First-principles data

Calculations on stishovite (SiO2) [P42/mnm] (at 2 GPa) with PBEsol yield a stiffness matrix element C13 of 191.6 GPa, a stiffness matrix element C33 of 726.5 GPa, a stiffness matrix element C44 of 243.5 GPa, a Poisson's ratio (Voigt–Reuss–Hill average) of 0.215, a polycrystalline longitudinal sound velocity of 11.73 km s⁻¹ and a speed of sound (shear waves, polycrystal) of 7.068 km s⁻¹. Experimentally, SiO2 (P42/mnm) at ambient pressure has a Poisson's ratio of 0.217 (single crystal, Hill average of measured single-crystal constants). Experimentally, SiO2 (stishovite (rutile structure), P42/mnm) at ambient pressure has a C13 of 203 GPa (298 K), a C33 of 776 GPa (298 K) and a C44 of 252 GPa (298 K). Experimentally, SiO2 (stishovite, P42/mnm) at ambient pressure has a longitudinal speed of sound of 11.92 km/s (300 K) and a transverse speed of sound of 7.16 km/s (300 K).
Calculations on rock-salt PbSe [Fm-3m] (+1.2% uniaxial strain along [001]) with GFN1-xTB (tight binding) yield a strain-induced change in total energy of 3.232 meV atom⁻¹ and a uniaxial stress (+ tensile, − compressive) of 3.240 GPa.
With PBEsol, we obtain for TaTiAl6 [Cmmm] a calculated density of 5.201 g/cm^3, a mean NN distance of 2.696 Å, a unit-cell parameter a of 5.403 Å, a lattice parameter b of 8.547 Å, a lattice constant c of 5.402 Å and an average bond length from Ti to its 12 closest atoms of 2.809 Å.
With PBE, we obtain for cubic perovskite cesium calcium fluoride [Pm-3m] an average volume per atom of 19 Å3/atom.
Calculations on ordered PbTe₀.₂₅Se₀.₇₅ [Pm-3m] with PBEsol yield a formation energy from the elements of -0.5 eV per atom.
With HSE06@PBE, we obtain for cubic K2SiF6 [Fm-3m] a calculated min. direct gap of 9.936 eV. As measured, it has an optical gap of 9.6 eV (powder, 7.3 K, exciton peak in synchrotron VUV luminescence excitation spectrum).
Calculations on wurtzite BP [P63mc] (at 6 GPa) with GFN1-xTB (tight binding) yield a calculated min. direct gap of 2.600 eV. When BP (F-43m) is measured, the smallest direct gap is 4.25 eV (film, photo- and electroreflectance).
With LDA (VWN), we obtain for GaBP2 [P3m1] a calculated min. direct gap of 1.001 eV.
With optB86b-vdW, we obtain for zinc telluride [F-43m] (-1.2% isotropic strain within the (001) plane) a calculated band gap of 1.1 eV. Measurements on unstrained ZnTe (F-43m) find a band gap of 2.26 eV (bulk).
With rSCAN, we obtain for Al2AsSb [P-4m2] a calculated min. direct gap of 1.030 eV.
Calculations on NaBiSe₂ [R-3m] (same cell size and shape as NaInSe₂) with rSCAN yield a hole conductivity effective mass (directional harmonic mean) of 0.880 m₀.
With PET-OMat-S (machine-learned potential), we obtain for B3 zinc oxide (+2% isotropic strain within the (111) plane) a strain-induced change in total energy of 7.149 meV atom⁻¹ and an average of the two in-plane principal stresses (tension taken as positive) of 4.541 GPa.
With PBEsol, we obtain for B2 TiOs [Pm-3m] (on the lattice of TiMo) an electron-phonon coupling constant λ of 0.096 and an average distance an electron travels between collisions at 300 K of 49.67 nm.
Calculations on calcium cyanamide [R-3m] (pressure: 2 GPa) with r2SCAN yield an average volume per atom of 14 Å3/atom. When CaCN2 (R-3m) at ambient pressure is measured, the volume is 14.54 Å³/atom (diffraction).
With PBEsol, we obtain for Ca2N [R-3m] (at 3 GPa) an average volume per atom of 21 Å3/atom. Experimentally, Ca2N (R-3m) at ambient pressure has a volume of 24.02 Å³/atom (298 K, diffraction).
With LDA, we obtain for MoRu₅ [P-6m2] an average volume per atom of 13 Å3/atom.
With r2SCAN, we obtain for Hf₂TiC₂N [P-3m1] a stiffness matrix element C33 of 523.4 GPa, a stiffness matrix element C44 of 200.6 GPa, a polarization-averaged intraband plasma energy of 5.132 eV, an intraband plasma frequency ω_p (E ∥ ab) of 5.716 eV, a bare c-axis plasma frequency ω_p,c of 3.696 eV and an orientationally averaged ρλ figure of merit of 15.58 10⁻¹⁶ Ω m².
Calculations on WP [I41md] with PBEsol yield a mean density of states in a window of roughly ±0.2 eV centred on E_F of 0.528 states/eV per atom, an avg. Fermi velocity v_F of 4.826 10⁵ m/s, a G_VRH of 124.1 GPa, a VRH Young's modulus of 321.4 GPa, a stiffness matrix element C11 of 430.0 GPa and a stiffness matrix element C12 of 205.7 GPa.
Calculations on TiV₂CN₂ [P-6m2] with SevenNet-0 (machine-learned potential) yield an average volume per atom of 9 Å3/atom.
With LDA, we obtain for defect chalcopyrite mercury gallium selenide a calculated band gap of 0.9 eV. Measurements on HgGa2Se4 (I-4) find a band gap of 1.95 eV (defect chalcopyrite, 298 K).
With PBEsol, we obtain for InAuCuSb [P3m1] an orientationally averaged ρλ figure of merit of 11.90 10⁻¹⁶ Ω m², a bulk resistivity × MFP, basal plane of 10.78 10⁻¹⁶ Ω m², a ρλ figure of merit for c-axis transport of 15.03 10⁻¹⁶ Ω m², a Poisson's ratio (Voigt–Reuss–Hill average) of 0.343, a polycrystalline longitudinal sound velocity of 3.694 km s⁻¹ and a speed of sound (shear waves, polycrystal) of 1.807 km s⁻¹.
Calculations on Na₃Sc₂InS₆ [C2/m] with PBEsol yield a conduction-band effective mass of 0.64 m₀.
With PBEsol, we obtain for zinc-blende AlP [F-43m] (+1.2% shear strain between [110] and [001]) a calculated min. direct gap of 3.073 eV. In the lab, unstrained AlP (F-43m) shows a smallest direct gap of 3.6 eV (298 K).
Calculations on zinc-blende indium arsenide with LDA yield an average volume per atom of 28 Å3/atom. Experimentally, it has a volume of 27.79 Å³/atom (diffraction).